Simulation summary

InI3, sheet / HLE17 (remark: doubtful) / CBM effective mass 2.25 m_0
WFe₃ (P4/mmm, No. 123) / MACE-MPA-0 (machine-learned potential) / softest optical mode frequency at q = 0 (negative if unstable) 109.6 cm-1
YbMn₂Ge₂ (I4/mmm, No. 139), (001) plane strained biaxially by -0.8% / r2SCAN (remark: not the ground state) / a 4.118 Å / lattice constant c 10.92 Å / theoretical density 7.680 g/cm³ / mean nearest-neighbour distance 2.654 Å / minimum first-shell distance around Yb 3.173 Å / longest Yb bond length in the first coordination shell 3.419 Å [observed: unstrained YbMn2Ge2 (I4/mmm): a = 4.043, c = 10.941 Å (diffraction)]
alpha-TiAu, (001) plane strained biaxially by -1% / PBEsol+DMFT / largest screened d-shell local moment in the paramagnetic phase 0.109 μ_B / largest equal-time local magnetic moment of any d shell 1.655 μ_B / quasiparticle mass renormalisation 1.145